Computed values

MACE-MPA-0 (machine-learned potential) predicts that HgInS2 (#194) has a ΔH_f of -0.3 eV atom⁻¹.
GGA-PBEsol gives NaLiFe2F6 (Amm2) (spins ferromagnetic) a ΔH_f of -2.2 eV atom⁻¹.
SevenNet-0 (machine-learned potential) gives InPO4 (#152) a wavenumber of the lowest-lying optical phonon at the Brillouin zone centre (negative if imaginary) of 36.68 cm-1.
PET-OMat-S (machine-learned potential) gives Ti2Nb3CrN6 (#156) a G_H of 116.8 GPa, a Young's modulus (Voigt–Reuss–Hill average) of 304.0 GPa, a stiffness matrix element C11 of 418.6 GPa, a stiffness matrix element C12 of 157.4 GPa, a stiffness matrix element C13 of 196.8 GPa and a stiffness matrix element C33 of 354.9 GPa.
RPBE predicts that zinc blende AlSb has a calculated direct gap E_g,dir of 1.182 eV. Experiment gives it a smallest direct gap of 2.2 eV (Gamma-point gap).
PW91 gives TaMo5N6 (Cm) a DOS near E_F (about ±0.4 eV) of 0.517 states/eV per atom.
SevenNet-0+D3(BJ) (machine-learned potential) gives SrAl2ZrO6 (#155) a ΔH_f of -3.1 eV atom⁻¹.
PET-OMat-S+D3(BJ) (machine-learned potential) gives α-Mg3Bi2 (P-3m1) a G_H of 14.88 GPa, a Young's modulus (Voigt–Reuss–Hill average) of 40.20 GPa, a stiffness matrix element C11 of 64.10 GPa, a stiffness matrix element C12 of 44.25 GPa, a stiffness matrix element C13 of 28.31 GPa and a stiffness matrix element C33 of 74.67 GPa. In the lab, it shows a shear modulus of 13.4 GPa (resonant ultrasound spectroscopy) and a Young's modulus of 36 GPa (by resonant ultrasound spectroscopy).
DFT-LDA predicts that HfTi2VO8 (#65) ((010) in-plane biaxial strain of -0.8%) has a net magnetization of 0.1 Bohr magnetons per atom.
GFN1-xTB (tight binding) gives In2PAs (#115) a volume per atom of 27 Å³ per atom.
GGA-PBE predicts that C11b WSi2 ((100) plane strained biaxially by -2.25%, remaining dimensions unchanged) has an average nearest-neighbor distance ⟨d_NN⟩ of 2.563 angstrom, a minimum distance from W to its nearest neighbors of 2.570 angstrom and a longest W bond length in the first coordination shell of 2.597 angstrom.
GGA-PBE predicts that Pb8S2Se3Te3 (Pmm2) (-1% uniaxial strain along [001]) has a strain energy per atom of 0.542 meV/atom and a σ (uniaxial, tension positive) of -0.548 GPa.
PW91 predicts that WGeNi (I4mm) has a Fermi-surface average of v_F of 3.007 10⁵ m/s.
rSCAN gives an atomically thin sheet of InS (both in-plane lattice constants changed by -0.5%) a conduction band minimum below the vacuum level of 3.7 eV.
MACE-MPA-0 (machine-learned potential) predicts that Zr2CS MAX phase (#194) (at 2.5 GPa) has a volume per atom of 15 Å³ per atom. As measured, Zr2CS (P63/mmc) at ambient pressure has a volume of 15.12 Å³/atom (diffraction).
GGA-PBEsol gives Ni2In3 (P-3m1) (at 16 GPa) a volume change of -10.41 %.
rev-vdW-DF2 predicts that Ge2Ga2Te5 (#164) ((0001) in-plane biaxial strain of +1.2%) has a volume per atom of 27 Å³ per atom.
vdW-DF-C09 gives S (#221) ([111] axis strained uniaxially by +1.5%) (remark: doubtful: the k-mesh, or the interpolation on it, may be too coarse) a strain energy per atom of -0.496 meV/atom and a σ (uniaxial, tension positive) of 0.080 GPa.
GGA-PBEsol predicts that AuBi3 (#123) has a ΔH_f of 0.2 eV atom⁻¹.
GGA-PBE predicts that cubic SrVO3 (#221) (spin-paired calculation) has a volume per atom of 11 Å³ per atom. In the lab, SrVO3 (Pm-3m) shows a volume of 11.35 Å³/atom (diffraction).
GGA-PBE gives ZnV2O6 (#5) ([001] axis strained uniaxially by +1.5%) (remark: doubtful) a hole effective mass m_h* harmonically averaged over directions of 2.768 mₑ.
SevenNet-0 (machine-learned potential) predicts that CdZn9 (#38) ((001) plane strained biaxially by +1.5%, remaining dimensions unchanged) (remark: doubtful: it relaxed to a cell whose proportions differ from the given one's by over 8%) has a strain energy per atom of 3.034 meV/atom and an average in-plane stress (tensile positive) of 1.910 GPa.
GFN1-xTB (tight binding) gives SnSi4C5 (P3m1) (remark: without LO-TO splitting) a highest-frequency Γ mode without LO–TO splitting of 876 cm-1.
AM05 gives Ta3WO8 (#71) (at 20 GPa) a calculated bandgap of 0.0 eV.